Computed values

intermetallic VCo₂Zn (#123) by PET-OMat-S (machine-learned potential) -> volume 11.9 Å³ per atom
γ-molybdenum monocarbide (#187), biaxial ε_∥ = +1%, (101̄0) plane by r2SCAN meta-GGA -> density of states within about 0.2 eV of the Fermi level 0.198 states/eV per atom, mean Fermi velocity 5.720 10⁵ m/s, energy relative to the unstrained cell 5.046 meV/atom, mean in-plane stress, positive in tension 7.827 GPa
Hf3TaN4 (Pmm2), +2.25% uniaxial strain along [100] by r2SCAN meta-GGA -> electron-phonon coupling constant λ 0.565, electrons' mean free path at 300 K 5.216 nm
barium palladium oxide Ba₃PdO₄ (#139) by PET-MAD-S 1.6 (machine-learned potential) -> volume 18.1 Å³ per atom
C1 Ge1 Si1 Sn5 (#6) by PET-OMAD-S (machine-learned potential) -> shear modulus (Hill average) 21.36 GPa, Young's modulus (Hill average) 56.81 GPa, highest zone-centre vibration of the computed cell 602.6 cm⁻¹, Poisson's ratio (Hill average) 0.330, longitudinal speed of sound in a polycrystal 3.850 km/s, transverse speed of sound in a polycrystal 1.940 km/s
lutetium aluminum tantalum oxide LuAlTa₂O₈ (#10) by r2SCAN+rVV10 -> volume 11.4 Å³ per atom
YZr3Al8 (P3m1) by HSE12s+SOC -> density of states within about 0.4 eV of the Fermi level 0.328 states/eV per atom
SnZnTe2 (R3m), at 1 GPa by DFT-LDA -> volume 30.0 Å³ per atom
Mg6 N1 Si2 (#225) by DFT-LDA (remark: doubtful: it includes the strain energy of another functional's geometry) -> formation energy -0.32 eV per atom
zirconium tin oxide ZrSn₂O₆ (#162) by DFT-LDA -> elastic constant C33 237.2 GPa, elastic constant C44 136.0 GPa, Poisson's ratio (Hill average) 0.290, longitudinal speed of sound in a polycrystal 7.171 km/s, transverse speed of sound in a polycrystal 3.898 km/s, elastic Debye temperature 568.9 K
GdAgO2 (R-3m) by HSE06 hybrid DFT -> net magnetic moment 1.75 μB per atom
titanium vanadium tantalum sulfide TiVTaS₆ (#156) by r2SCAN+D3(BJ) (remark: without LO-TO splitting) -> highest zone-center phonon frequency 415 cm⁻¹
KBe4As3 (P4/mmm) by evGW@r2SCAN -> calculated band gap 1.30 eV
beta-silicon nitride by HSE06 hybrid DFT -> calculated smallest direct gap 6.023 eV [measured: Si3N4 (cubic spinel, Fd-3m): band gap 4.8 eV (powder, soft X-ray absorption and emission spectroscopy)]
infinite-layer SrCuO2 (P4/mmm), +0.75% uniaxial strain along [100] by DFT-LDA -> density of states within about 0.2 eV of the Fermi level 0.181 states/eV per atom, mean Fermi velocity 6.695 10⁵ m/s
PdNi2AuSn2 (Cmmm) by MACE-MPA-0 (machine-learned potential) -> highest zone-centre vibration of the computed cell 218.8 cm⁻¹
S1 Se5 Zn6 (#157) by DFT (PBEsol) -> volume 21.8 Å³ per atom
zinc-blende strontium oxide by r2SCAN+D4 -> static dielectric constant 6.7 [measured: SrO (Fm-3m): static permittivity 13.3 (273 K, dielectric measurement at 2 MHz)]
ordered In₀.₆Ga₀.₄P₀.₄Sb₀.₆ (#5), biaxial ε_∥ = -1.6%, (010) plane by evGW@r2SCAN -> calculated smallest direct gap 0.949 eV
Cl1 H1 K2 O1 (#11) by PBEsol+D3 -> volume 19.9 Å³ per atom
intermetallic Ti₃MoRu₂ (#123), in the Zr₃MoRu₂ lattice by r2SCAN meta-GGA -> density of states within about 0.2 eV of the Fermi level 0.796 states/eV per atom
C1 Ti2 (#164) by DFT (PBEsol) -> resistivity times mean free path, ρλ (along c) 27.59 10⁻¹⁶ Ω m²
CdSnSTe (Pmm2) by DFT (PBEsol) -> calculated band gap 0.00 eV
intermetallic Rh₃NiAl₂ (#123) by PBEsol+DMFT -> largest lasting moment of a d shell in the paramagnet 0.664 μB, largest instantaneous moment of a d shell 1.167 μB, mass enhancement of the quasiparticles 1.941
TiIrCoGe (I-4m2) by DFT (PBEsol) -> shear modulus (Hill average) 72.81 GPa, Young's modulus (Hill average) 198.0 GPa, elastic constant C11 286.4 GPa, elastic constant C12 234.8 GPa, elastic constant C13 178.2 GPa, elastic constant C33 362.0 GPa
Ge1 I1 K1 O6 (#149) by MS0 -> volume 14.9 Å³ per atom
LiTaOsSi (F-43m) by PET-OMat-S (machine-learned potential) (remark: without LO-TO splitting) -> highest zone-center phonon frequency 447 cm⁻¹
ordered MnGeS₀.₅Te₁.₅ (#160) by HSE06 hybrid DFT (remark: not the ground state) -> net magnetic moment 1.25 μB per atom
cesium actinium telluride CsAcTe₂ (#166) by DFT (PBEsol) -> mean electronic relative permittivity 5.851, long-wavelength refractive index (mean over directions) 2.419, birefringence (extraordinary less ordinary index) -0.280
H2 O3 P1 Rb1 S1 (#8) by r2SCAN50 -> calculated smallest direct gap 8.695 eV
TiNbMoCu (F-43m), +1% biaxial strain in the (001) plane by optB88-vdW -> density of states within about 0.2 eV of the Fermi level 0.988 states/eV per atom, mean Fermi velocity 3.359 10⁵ m/s, energy relative to the unstrained cell 1.498 meV/atom, mean in-plane stress, positive in tension 1.567 GPa
ordered In₀.₄Ga₀.₆Sb₀.₄As₀.₆ (#44) by HSEsol -> volume 26.7 Å³ per atom